First-principles data

YRh2In5 (Immm) by r2SCAN → orbital-resolved DOS at EF for Y 4d (eV⁻¹ per Y atom) 0.40, orbital-resolved DOS at EF for Rh 4d (eV⁻¹ per Rh atom) 0.43, orbital-resolved DOS at EF for In 5s (eV⁻¹ per In atom) 0.036, orbital-resolved DOS at EF for In 5p (eV⁻¹ per In atom) 0.27
Rb3NiF7 (P4/mbm) by r2SCAN+U shifted to the HSE06 gap → direct optical absorption onset E_onset at 1 μm⁻¹ 2.91 eV, theoretical excess of the optical onset over the energy gap 0.05 eV, direct optical absorption onset E_onset at 10 μm⁻¹ 4.76 eV, α_dir(589 nm) 0.00 per μm, ideal PCE at 0.5 μm absorber thickness (direct transitions only) 2.8 %
Y6PtP2Se3 (C2/m) by r2SCAN → volume-normalised absorption cross-section of a small spherical particle in water over 400–700 nm 13 μm²/μm³, volume-normalised absorption cross-section of a small spherical particle in water over 700–1350 nm 17 μm²/μm³
CrMn2CoN (P4/mmm) by r2SCAN → V/N 12.1 Å³ per atom
In2Sn5 (R-3m) by r2SCAN → imaginary part of the interband dielectric function at 3 eV 5.5, imaginary part of the interband dielectric function at 5 eV 1.3
Cu2ZnSnS4 (P-42c) by r2SCAN → pressure coefficient of the band gap dE_g/dP 39.0 meV/GPa, theoretical dE_g/d ln V -3.01 eV, theoretical dE_g^dir/d ln V -3.01 eV, bulk modulus of elasticity 77.2 GPa; vs experiment: Cu2ZnSnS4 (ordered kesterite, I-4): bulk modulus = 74 GPa (300 K, high-pressure powder XRD)
CaFe2Si2B (P4/mmm) by r2SCAN → average spin moment per Fe atom including induced moments 1.64 μ_B
BaPd3In (Imma) by r2SCAN → ⟨V_Bader⟩(Ba) 27.6 Å^3, ⟨V_Bader⟩(Pd) 23.2 Å^3, ⟨V_Bader⟩(In) 21.7 Å^3
C7H6AgF3N4O3S (P21) by HSE06 → theoretical VBM–CBM gap 4.67 eV
BaPd4Si4 (I4/m) by r2SCAN → average QTAIM charge of Ba 1.35 e, average QTAIM charge of Pd -0.89 e, average QTAIM charge of Si 0.55 e
Mn6AlSi (P4/mmm) by r2SCAN → orbital-resolved DOS at EF for Mn 3d (eV⁻¹ per Mn atom) 0.46, orbital-resolved DOS at EF for Al 3p (eV⁻¹ per Al atom) 0.22, orbital-resolved DOS at EF for Si 3p (eV⁻¹ per Si atom) 0.16
Sr2PtAl7 (P-4m2) by r2SCAN → bare Drude plasma energy 4.41 eV, smallest principal Drude plasma energy ħω_p 2.72 eV, lowest plasmon energy 13.26 eV, −Re(ε)/Im(ε) at a wavelength of 633 nm 0.03, solar-weighted absorptance of an optically thick sample 40 %, visible light transmission (VLT) through a 10 nm film 18 %